DFT results

r2SCAN meta-GGA run on monoclinic Ag₂MgZn₆ (#12) finished: density of states within about 0.2 eV of the Fermi energy = 0.235 states/eV per atom
HSE06 hybrid DFT run on monoclinic Hg₃Mg₂Si₄Sr₂Zn (#8), Cm order with 50% unlike pairs (remark: doubtful: it includes the strain energy of another functional's geometry) finished: configurational energy relative to the ordered Cm structure containing 39% unlike pairs = 3.505 meV/atom
HSE06 hybrid DFT run on tetragonal GeSe₂ (#122), +0.8% biaxial strain in the (001) plane finished: unit-cell edge length a = 6.059 Å, c lattice constant = 9.444 Å, calculated density = 4.417 g/cc, mean nearest-neighbor separation = 2.370 Å, shortest bond length from Ge to its first coordination sphere = 2.370 Å, longest Ge–neighbour distance in the first coordination sphere = 2.370 Å; vs observed: unstrained GeSe2 (I-42d): a = 5.731, c = 9.691 Å (powder X-ray diffraction); unstrained GeSe2 (orthorhombic): density = 4.345 g/cm³
r2SCAN meta-GGA run on rhombohedral O₃SiZn (#155), -1.5% biaxial strain in the (0001) plane finished: V/N = 8.7 Å³ per atom; vs observed: unstrained O3SiZn (C2/c): volume = 11.05 Å³/atom (diffraction)
r²SCAN+D3(BJ) run on monoclinic As₂Ca₂O₁₀U (#12) (remark: doubtful) finished: harmonic mean of the directional hole effective masses = 3.319 mₑ
TPSS run on orthorhombic AsGa₂P (#26) finished: computed band gap = 1.06 eV; vs observed: GaP0.5As0.5 (alloy, F-43m): band gap = 2.05 eV
vdW-DF2 run on BeSnPSb (Cc), on the lattice of BeSnPAs finished: density of states within about 0.2 eV of the Fermi energy = 0.024 states/eV per atom
optB88-vdW run on trigonal Se₂Te₄Zr₃ (#164) finished: bulk modulus K = 29 GPa
TM run on orthorhombic AlIrO₄ (#65) finished: density of states within about 0.4 eV of the Fermi energy = 0.454 states/eV per atom
DFT (PBEsol) run on BaRa2Ga3Si3H3 (R3) finished: softest optical mode frequency at q = 0 (negative if unstable) = 64.44 cm^-1
GW (G0W0@r²SCAN) run on trigonal AlO₃Si (#162), +1% biaxial strain in the (0001) plane finished: computed min. direct gap = 8.414 eV
DFT (PBEsol) run on rhombohedral C₃In₂Ta₅ (#166) finished: density of states within about 0.2 eV of the Fermi energy = 0.305 states/eV per atom
r²SCAN+D3(BJ) run on β-F₂Kr finished: unit-cell edge length a = 4.522 Å, calculated density = 3.406 g/cc, mean nearest-neighbor separation = 1.900 Å, minimum Kr–neighbor distance d_min = 1.900 Å; vs observed: a = 4.585, c = 5.827 Å (193 K); F2Kr (tetragonal): density = 3.24 g/cm³ (298 K)
HISS run on infinite-layer CuO₂Sr, -0.75% uniaxial strain along [001] finished: density of states within about 0.2 eV of the Fermi energy = 0.135 states/eV per atom, energy relative to the unstrained structure = 0.398 meV/atom, σ (uniaxial, tension positive) = -1.361 GPa
r2SCAN meta-GGA run on orthorhombic Ag₂Al (#65) finished: unit-cell edge length a = 4.188 Å, b = 12.48 Å, c lattice constant = 3.779 Å, calculated density = 8.165 g/cc, mean nearest-neighbor separation = 2.784 Å, shortest bond length from Al to its first coordination sphere = 2.771 Å; vs observed: Ag2Al (Mg type (hP2), P63/mmc): density = 8.12 g/cm³
evGW0@r²SCAN run on Ba3ZrTi2O9 (Amm2), at 12 GPa finished: computed min. direct gap = 4.161 eV